How well do first-principles methods describe Sc3PbB (Pm-3m)?

### Lattice constant a
| source | value | notes |
|---|---|---|
| DFT (PBE) | 4.684 Å | calculated |
| DFT (r2SCAN) | 4.671 Å | calculated |
| DFT (PBEsol) | 4.63 Å | calculated |
| expt. | 4.622 Å | diffraction |

### Volume
| source | value | notes |
|---|---|---|
| MACE-MPA-0 (machine-learned potential) | 20.59 Å³/atom | calculated |
| PET-OMat-S (machine-learned potential) | 20.55 Å³/atom | calculated |
| rSCAN | 20.46 Å³/atom | calculated |
| PET-MAD-S 1.6 (machine-learned potential) | 20.39 Å³/atom | calculated |
| DFT (r2SCAN) | 20.38 Å³/atom | calculated |
| PET-OMAD-S (machine-learned potential) | 19.83 Å³/atom | calculated |
| optB88-vdW | 20.42 Å³/atom | calculated |
| SevenNet-0 (machine-learned potential) | 20.59 Å³/atom | calculated |
| DFT (PBEsol) | 19.86 Å³/atom | calculated |
| DFT-LDA | 19.09 Å³/atom | calculated |
| BLYP | 21.32 Å³/atom | calculated |
| LAK | 21.19 Å³/atom | calculated |
| revTPSS | 20.22 Å³/atom | calculated |
| DFT (PBE) | 20.55 Å³/atom | calculated |
| expt. | 19.75 Å³/atom | diffraction |